Calculated properties

Na3TmTl4 (space group Im-3m, #229)
functional: r2SCAN
ρ_calc: 8.54 g/cc
energy above the convex hull of competing phases: -4 meV atom⁻¹
electronic density of states at the Fermi level N(EF): 0.40 per eV per atom

Li5Nb5W3O24 (space group R3)
functional: r2SCAN
εs: 34

CsBaScBr6 (space group P21, #4)
functional: r²SCAN+rVV10
ρ_calc: 4.36 g/cc
energy above the convex hull of competing phases: 9 meV atom⁻¹
cohesive energy (E_coh): 4.00 eV per atom

YRh3B2 (space group P6/mmm, #191)
functional: r2SCAN
ρ_calc: 8.87 g/cc
energy above the convex hull of competing phases: 2 meV atom⁻¹
cohesive energy (E_coh): 6.24 eV per atom
electronic density of states at the Fermi level N(EF): 0.37 per eV per atom

AgP8I (space group P21/m, #11)
functional: r2SCAN
electron density-of-states effective mass: 0.35 m0
effective electron mass mn* in the direction of lowest mass: 0.13 m0
m*e along the heaviest axis: 0.99 m0
splitting between the lowest and next conduction bands at the conduction band minimum: 0.39 eV
hole density-of-states effective mass: 0.88 m0
mh* along the lightest direction: 0.12 m0

Li5NiN2 (space group Pmmm, #47)
functional: r2SCAN
ρ_calc: 2.40 g/cc
cohesive energy (E_coh): 3.17 eV per atom
electronic density of states at the Fermi level N(EF): 0.09 per eV per atom

LiTa3Au2H4 (space group P4/mmm, #123)
functional: r2SCAN
net magnetization: 0.0 μB/atom

LaScGeH (space group I4/mmm, #139)
functional: PBEsol
ΔHf: -0.8 eV per atom

full-Heusler Ru2TiAl
functional: PBEsol
ρ(300 K): 22 μΩ cm

Be2C (space group Fm-3m, #225)
functional: r2SCAN
V/N: 7 Å^3/atom
expt.: volume 6.77 Å³/atom (diffraction)

ordered MnSe0.5S0.5 (space group Pmmn, #59)
functional: r2SCAN
net magnetization: 0.0 μB/atom

NbS2Cl2 (space group C2/m, #12)
functional: r²SCAN+D4
ρ_calc: 3.44 g/cc
energy above the convex hull of competing phases: -49 meV atom⁻¹
expt.: density 3.45 g/cm³ (monoclinic, X-ray density)

LiLa2Pb (space group Fm-3m)
functional: PBEsol
ΔHf: -0.3 eV per atom

beta-In2Se3 (space group R-3m, #166)
functional: r²SCAN with spin-orbit coupling
signed inversion gap at the r2SCAN level (positive if normal, negative if inverted): 0.66 eV

CaMgF4 (space group Cmc21, #36)
functional: r²SCAN, of the electrons alone, at long wavelengths
refractive index: 1.440
birefringence δ: 0.025

Na3MoO3F3 (space group R3, #146)
functional: r2SCAN
fraction of the phonon thermal conductivity carried by interband tunneling at 300 K (r2SCAN BTE): 16 %
anisotropy factor κ_lat(max)/κ_lat(min) at T = 300 K from the BTE with the r2SCAN meta-GGA: 1.25
300 K lattice thermal conductivity (LTC) in the lowest-κ direction from r2SCAN Boltzmann transport calculations: 1.79 W/(m·K)
r2SCAN BTE mode-averaged phonon linewidth normalized by frequency at 300 K: 4.3 %
r2SCAN-BTE phonon thermal conductivity at 300 K, maximised over all directions: 2.24 W/(m·K)
mean free path above which phonons carry half of the heat at 300 K (Boltzmann transport, r²SCAN): 13.4 nm

TlSbO3 (space group Fd-3m, #227)
functional: HSE06
calculated minimum direct band gap: 1.30 eV

Cs3NbS4 (space group I-43m, #217)
functional: the Bethe-Salpeter equation (on r²SCAN's bands)
total oscillator strength per unit volume of the lowest-energy bright exciton: 0.87 per nm³
exciton singlet–triplet splitting: 279.0 meV
oscillator strength f of the lowest-energy bright exciton, maximized over light polarization: 0.9 per nm³
Bethe-Salpeter binding energy Eb of the first singlet exciton: 1.329 eV
energy of the first bright exciton relative to the lowest singlet exciton: 217 meV
energy of the first non-dark singlet exciton relative to the lowest singlet: 217 meV

LaB2C2 (space group P4/mbm, #127)
functional: r2SCAN
ΔHf: -0.5 eV per atom

Co2Ni2CuBe2 (space group I4/mmm)
functional: r2SCAN
ρ_calc: 7.67 g/cc
cohesive energy (E_coh): 4.43 eV per atom
electronic density of states at the Fermi level N(EF): 0.485 per eV per atom

Cs6PtO2 (space group P-31m)
functional: r²SCAN+rVV10
ρ_calc: 5.06 g/cc
energy above the convex hull of competing phases: 67 meV atom⁻¹
cohesive energy (E_coh): 2.61 eV per atom

TaSb2 (space group C2/m)
functional: PBEsol, quasi-harmonic to first order
linear thermal expansivity α averaged from 300 K to 1000 K using the PBEsol functional: 7.9 ppm/°C
average linear thermal expansion coefficient at 300 K (PBEsol): 7.7 ppm/°C
GGA-PBEsol mean Grüneisen coefficient at 300 K: 1.41

Mg3ScO3N (space group P4/mmm)
functional: HSE06
calculated band gap: 2.1 eV

ordered SnTe0.5Se1.5 (space group C2/m, #12)
functional: r²SCAN+rVV10 with independent particles and r²SCAN+rVV10's gap, where absorption reaches 1 per μm
remark: by direct transitions alone, 0.42 eV above the indirect gap
photon energy at which the absorption coefficient reaches 1 μm⁻¹: 0.75 eV